crystal, symmetry, system, functional, remark, result, experiment
orthorhombic Zn₃Mg₂Se₅, "Imm2, orthorhombic", in the unit cell of Mg₂Zn₃S₅, PBEsol, -, computed smallest direct gap 2.261 eV, -
tetragonal MoTaTi₂, "P4/mmm, tetragonal", -, RPA@r2SCAN, -, ΔEf 0.1 eV atom⁻¹, -
trigonal HgMg₅S₄Te₂, "P3m1, trigonal", -, PBEsol, -, K0 48 GPa, -
CaNi2Sb2O4Se2, I4/mmm, "+2.4% uniaxial strain along [110], other dimensions held", rev-vdW-DF2, -, "DOS within ~0.4 eV of EF 0.497 states/eV per atom; strain-induced change in total energy 4.393 meV/atom; σ (uniaxial, tension positive) 3.713 GPa", -
cubic BaCsP, "F4̄3m, cubic", -, PBEsol, -, conduction-band effective mass 0.26 m0, -
InGa2Al3N6, Amm2, -, HSE06, -, computed VBM–CBM gap 2.8 eV, -
tetragonal AlZn₄Ag₅, "P4/mmm, tetragonal", -, r2SCAN+SOC, -, V/N 16 Å³ per atom, -
CdH2F4, Fddd, -, r2SCAN, -, conduction-band effective mass 0.50 m0, -
rhombohedral NbZr₄CN₄, "R3m, rhombohedral", -, MACE-MPA-0 (machine-learned potential), -, V/N 12 Å³ per atom, -
double perovskite Ba2FeMoO6, Fm-3m, -, PBEsol, -, ΔEf -2.4 eV atom⁻¹, -
orthorhombic InAuNi, "Imma, orthorhombic", -0.8% uniaxial deformation along [010], SevenNet-0 (machine-learned potential), doubtful: it relaxed to a cell whose proportions differ from the given one's by over 8%, V/N 18 Å³ per atom, -
cubic HfSi₅N₈, "F4̄3m, cubic", -, HSEsol, -, computed VBM–CBM gap 4.5 eV, -
MnAuCoGe, F-43m, -, PBEsol, -, magnetization M 1.2 Bohr magnetons per atom, -
tetragonal C₄H₁₂Cl₂CoN₂₀, "P4nc, tetragonal", at a pressure of 16 GPa, r2SCAN, -, magnetization M 0.0 Bohr magnetons per atom, -
triclinic C₇H₇N₅O₂S, "P1̄, triclinic", at a pressure of 1.5 GPa, rVV10, without LO-TO splitting, highest Γ-point phonon frequency 3457 1/cm, -
hexagonal TaKSe₂, "P6₃/mmc, hexagonal", -, optB88-vdW, -, V/N 23 Å³ per atom, -
monoclinic Hg₂SO₄, "P2/c, monoclinic", "+2.4% biaxial strain in (001), no Poisson relaxation", HSE06@PBE, -, computed VBM–CBM gap 2.9 eV, -
monoclinic TlNaBr₂Cl₂, "Cm, monoclinic", -, PET-OMat-S+D3(BJ) (machine-learned potential), -, K0 16 GPa, -
hexagonal Al₃Ga₂B₃As₈, "P6̄m2, hexagonal", -, MACE-MPA-0+D3(BJ) (machine-learned potential), without LO-TO splitting, highest Γ-point phonon frequency 618 1/cm, -
1T-TiTe₂, -, "-3% biaxial strain in (112̄0), no Poisson relaxation", mBEEF, -, DOS within ~0.2 eV of EF 0.415 states/eV per atom; average Fermi velocity 4.607 10⁵ m/s, -
tetragonal Mo₅NbTi₂, "P4₂/mmc, tetragonal", -, PET-OMAD-S (machine-learned potential), -, V/N 16 Å³ per atom, -
rhombohedral WC₂, "R3̄m, rhombohedral", in the unit cell of WB₂, r2SCAN+SOC, -, DOS within ~0.2 eV of EF 0.328 states/eV per atom; average Fermi velocity 7.422 10⁵ m/s, -
monoclinic Ni₂Zr₂TiHfSi₆, "Cm, monoclinic", -, LDA, -, DOS within ~0.4 eV of EF 0.618 states/eV per atom, -
rhombohedral CuLuO₂, "R3̄m, rhombohedral", -, HSE06, -, computed smallest direct gap 4.134 eV, -
hexagonal CoLiO₂, "P6₃/mmc, hexagonal", -, HSE06, -, computed VBM–CBM gap 4.1 eV, -
monoclinic N, "P2₁, monoclinic", -, B1WC, -, computed smallest direct gap 9.012 eV, "N2 (Pa-3): optical gap = 8.5 eV (film, 6 K, VUV absorption)"
monoclinic Pb₂CN₂Cl₂, "C2/m, monoclinic", -, HSE06+BSE, -, index of refraction at 589 nm (excitons included) 2.610, -
tetragonal CuBaSF, "P4/nmm, tetragonal", -, r2SCAN+D3(BJ), -, computed VBM–CBM gap 1.9 eV, "band gap = 3.2 eV (298 K, bulk sample, undoped)"
VPd3, Pm-3m, -, TPSS, -, DOS within ~0.2 eV of EF 1.091 states/eV per atom; degree of spin polarisation around EF 85.76 %; largest local magnetic moment (spin contribution) 1.366 μB, -
orthorhombic AuPtCu₇, "Imm2, orthorhombic", -, PBEsol, -, V/N 13 Å³ per atom, -
CoCuO4, I41md, at 12 GPa, PBEsol, -, ΔV/V0 -5.035 %, -
trigonal Sn₂HfSSe₅, "P3m1, trigonal", -0.75% uniaxial deformation along [11̄00], HSE06+D3, -, "computed smallest direct gap 1.724 eV; hole effective mass (harmonic mean over directions) 0.479 m0; strain-induced change in total energy 0.060 meV/atom; σ (uniaxial, tension positive) -0.855 GPa", -